Calculated properties

With r2SCAN meta-GGA, we obtain for Br4RaSr (space group R-3m) (+3% biaxial strain in the (0001) plane) (remark: without LO-TO splitting) a highest optical phonon frequency at Γ of 126 cm-1.

Calculations on H3Nb2S6Ta (space group Cm) with SCAN+rVV10 (remark: doubtful) yield a CBM effective mass of 0.95 m₀.

With HISS+SOC, we obtain for AlAs2In3PSb (space group Cm) a computed bandgap energy of 0.98 eV.

Calculations on PtS (space group P42/mmc) (-1.5% uniaxial strain along [100]) with WC yield a ΔE vs. the undeformed cell of 2.095 meV per atom and a uniaxial stress (+ tensile, − compressive) of -2.243 GPa.

With DFT-LDA, we obtain for Ag6Al (space group C2/m) (remark: doubtful: it includes the strain energy of another functional's geometry) an E_f of -0.05 eV/atom.

Calculations on Cd2P3SbSn2 (space group C2) (+4.5% biaxial strain in the (010) plane, other dimensions held) with r2SCAN meta-GGA yield a ΔE vs. the undeformed cell of 40.27 meV per atom and a mean in-plane stress (negative in compression) of 4.670 GPa.

With r2SCAN meta-GGA, we obtain for CuV3Zn (space group I4mm) a N(E) within ~0.2 eV of EF of 0.627 states/eV per atom, a Drude ħω_p (rms average over x, y and z) of 3.483 eV, a Drude plasma frequency for light polarized in the basal plane of 3.822 eV, a bare c-axis plasma frequency ωp,c of 2.681 eV, an orientation-averaged ρλ product of 13.37 10⁻¹⁶ Ω m² and a ρλ perpendicular to the c-axis of 11.25 10⁻¹⁶ Ω m².

Calculations on CaCu2Sn (space group P4/mmm) with PET-OMat-S (machine-learned potential) yield an elastic stiffness c44 of 27.36 GPa, a ν (Hill average) of 0.299, a longitudinal sound velocity vl (polycrystalline) of 3.917 km/s, a polycrystalline transverse sound velocity of 2.097 km/s and a θD^el of 259.1 K.

With SevenNet-l3i5 (machine-learned potential), we obtain for CaHfF6 (space group Fm-3m) a mean atomic volume of 19.6 A^3/atom.

With HSE06 hybrid DFT, we obtain for S4SeSn (space group P2/m) a computed direct gap Eg,dir of 2.045 eV.

With DFT-LDA, we obtain for RbNa2F3 (space group Immm) a mean atomic volume of 14.8 A^3/atom.

With DFT (PBEsol), we obtain for Cd3ZnTe4 (space group Pmm2) a harmonic mean of the directional hole effective masses of 0.152 m₀, an isotropic shear modulus μ (Hill approximation) of 16.00 GPa, an aggregate Young's modulus Y (VRH) of 42.74 GPa, a ν (Hill average) of 0.335 and a longitudinal sound velocity vl (polycrystalline) of 3.326 km/s.

Calculations on Ca2AuN (space group R3m) with HSE06 hybrid DFT yield a mean atomic volume of 20.5 A^3/atom. Measurements on Ca2AuN (Cmcm) find a volume of 19.89 Å³/atom (diffraction).

Calculations on Ge2Ni (space group Fm-3m) with DFT-LDA (remark: doubtful) yield a N(E) within ~0.4 eV of EF of 0.320 states/eV per atom.

Calculations on Ag2Au (space group C2/m) with DFT (PBEsol) yield a lowest zone-center optical phonon frequency (negative if imaginary) of 52.85 cm-1.

With DFT (PBEsol), we obtain for Au2Se3Si (space group Imm2) an E_f of -0.05 eV/atom.